First-principles data

orthorhombic Ni4Nb3Sb4 (space group No. 25), no spin by DFT (r2SCAN) -> volume 18.9 Å3/atom
K2OsBr6 (space group P21/c) by r2SCAN+rVV10 -> volume 29.6 Å3/atom [experimental value: K2OsBr6 (Fm-3m): volume 30.35 Å³/atom (diffraction)]
WRe2B6 (space group Cmcm) by DFT (r2SCAN) -> volume 9.2 Å3/atom
tetragonal CuRbCl3 (space group No. 127) by DFT (r2SCAN) -> volume 24.5 Å3/atom [experimental value: CuRbCl3 (Pbcn): volume 25.63 Å³/atom (diffraction)]
orthorhombic InAuBa (space group No. 62) by DFT-PBE -> volume 29.6 Å3/atom
VWO4 (space group I41md) by r2SCAN+U -> volume 10.9 Å3/atom
rhombohedral K4H2S (space group No. 166) by r2SCAN+rVV10 -> volume 31.0 Å3/atom
Hf2IrTe2 (space group R-3m) by r2SCAN+rVV10 -> volume 25.6 Å3/atom
trigonal CrSrHO2 (space group No. 152) by DFT-PBE -> volume 11.4 Å3/atom
rhombohedral Tm4Ba3O9 (space group No. 146) by DFT (r2SCAN) -> volume 16.3 Å3/atom [experimental value: volume 16.51 Å³/atom (diffraction)]
orthorhombic In4IrSr (space group No. 69), no spin by DFT (r2SCAN) -> volume 25.2 Å3/atom
tetragonal ZnLiCsTe2 (space group No. 119) by HSEsol -> volume 30.4 Å3/atom
LiInW2O8 (space group P2) by r2SCANh -> volume 11.5 Å3/atom [experimental value: LiInW2O8 (C2/c): volume 11.47 Å³/atom (293 K, diffraction)]
Mn2RhSe4 (space group Imma) by r2SCAN+rVV10 -> volume 21.1 Å3/atom
SrNiGe2As (space group I4mm) by DFT (r2SCAN) -> volume 19.2 Å3/atom
triclinic AgCaLiC4 (space group No. 1) by DFT (r2SCAN) -> volume 15.4 Å3/atom
triclinic Ba6Hf4O15H2 (space group No. 1) by hybrid DFT (HSE06) -> volume 15.0 Å3/atom
trigonal PdCa2Br2 (space group No. 164) by optB86b-vdW -> volume 29.0 Å3/atom
orthorhombic U3LiO8 (space group No. 38) by DFT (r2SCAN) -> volume 14.3 Å3/atom
orthorhombic SnK2O2 (space group No. 19) by hybrid DFT (HSE06) -> volume 22.2 Å3/atom
BaCuO2 (space group Pnma) by DFT (r2SCAN) -> volume 16.1 Å3/atom
LiYCo4 (space group F-43m) by DFT (r2SCAN) -> volume 14.0 Å3/atom
monoclinic (C2H6O)(Cl2) (space group No. 13) by r2SCAN+D4 -> volume 12.0 Å3/atom
Li3Ni3MnO8 (space group C2/m) by r2SCAN+U -> volume 9.0 Å3/atom
cubic OsMg2H6 (space group No. 225) by DFT-PBE -> volume 8.3 Å3/atom
orthorhombic CuBaSF (space group No. 63) by r2SCANh -> volume 22.6 Å3/atom
tetragonal RhTi3 (space group No. 123) by DFT-PBE -> volume 15.9 Å3/atom
RbNaPb2Se3 (space group P-1) by r2SCAN+rVV10 -> volume 31.6 Å3/atom
KMnO2 (space group Pmmn) by hybrid DFT (HSE06) -> volume 13.3 Å3/atom
orthorhombic TcCrLiO4 (space group No. 36) by hybrid DFT (HSE06) -> volume 9.9 Å3/atom
triclinic Sn4RhLa2 (space group No. 2) by DFT (r2SCAN) -> volume 26.9 Å3/atom
Bi2OCl2F2 (space group C2/m) by DFT (r2SCAN) -> volume 20.0 Å3/atom